Computed values

Task: estimate the HSE06+D3 result for orthorhombic NaGe3P3 (Pmc2_1).
Answer: computed energy gap 1.69 eV
Experiment gives NaGe3P3 (Pmc21) an optical gap of 2.06 eV (at an unstated temperature, by diffuse reflectance).

Task: estimate the r2SCAN result for monoclinic copper monoxide (C2/c) (remark: the highest polar mode's).
Answer: ωTO(Γ) 533 cm-1

Task: estimate the vdW-DF3-opt2 result for cubic GaV4Se8.
Answer: spin contribution to the V magnetic moment 1.15 Bohr magnetons

Task: estimate the LDA result for Ca2Fe2O5 (Pnma).
Answer: E_form -2.34 eV/atom
Experimentally, it has a formation enthalpy of -2130.1 kJ/mol (298 K).